{"compound": "tetragonal Sn2Ru", "space_group": "I4/mcm, no. 140", "method": "PBEsol", "enthalpy of formation [eV/atom]": -0.2}
{"compound": "trigonal Cd2BaP2", "space_group": "P-3m1, no. 164", "system": "-2.4% biaxial strain in the (0001) plane", "method": "PBE", "calculated Eg^dir [eV]": 0.773, "lab value": "unstrained Cd2BaP2 (P-3m1): band gap = 1.51 eV (extrapolated with Varshni's formula, for 0 K, by photoluminescence)"}
{"compound": "tetragonal copper(II) oxide", "space_group": "P42/mmc, no. 131", "system": "+2% biaxial strain in the (001) plane", "method": "LDA", "volume per atom [A^3/atom]": 11, "lab value": "unstrained CuO (C2/c): volume = 10.13 Å³/atom (diffraction)"}
{"compound": "Ga5AlP5As", "space_group": "Cm", "system": "at 0.5 GPa", "method": "PBE", "hole conductivity effective mass (directional harmonic mean) [m_e]": 0.210}
{"compound": "tetragonal TcOsO6", "space_group": "P4/mmm, no. 123", "method": "optB88-vdW", "enthalpy of formation [eV/atom]": -1.4}
{"compound": "hexagonal Co3ZrB2", "space_group": "P6/mmm, no. 191", "system": "+2% uniaxial strain along [11-20]", "method": "PBEsol", "remark": "doubtful", "strain-induced change in total energy [meV/atom]": 3.489}
{"compound": "ZnIn2S4", "system": "sheet, -3% uniaxial strain along a shortest lattice vector", "method": "PBE", "strain-induced change in total energy [meV/atom]": 4.340, "uniaxial stress (tension positive) [N/m]": -2.673}
{"compound": "hexagonal In2SbF", "space_group": "P-6m2, no. 187", "method": "LDA+SOC", "remark": "doubtful", "density of states within about 0.2 eV of the Fermi energy [states/eV per atom]": 0.424}
{"compound": "cubic BiNiSc", "space_group": "F-43m, no. 216", "system": "on the lattice of ScNiSb", "method": "CHGNet 0.3.0 (machine-learned potential)", "GH [GPa]": 21.72, "Hill-averaged Young's modulus [GPa]": 61.00, "elastic stiffness coefficient c11 [GPa]": 154.2, "elastic stiffness coefficient c12 [GPa]": 82.49, "elastic stiffness coefficient c44 [GPa]": 15.33, "Hill-averaged Poisson ratio": 0.404}
{"compound": "monoclinic Ga8Te3Se3S2", "space_group": "Cm, no. 8", "system": "+4.5% uniaxial strain along [010]", "method": "SevenNet-0+D3(BJ) (machine-learned potential)", "volume per atom [A^3/atom]": 26}
{"compound": "tetragonal thallium gallium diselenide", "space_group": "I4/mcm, no. 140", "method": "r2SCAN", "enthalpy of formation [eV/atom]": -0.7}
{"compound": "orthorhombic CdAu2Pd4Li", "space_group": "Pmmm, no. 47", "method": "PBEsol", "remark": "doubtful: it includes the strain energy of another functional's geometry", "enthalpy of formation [eV/atom]": -0.2}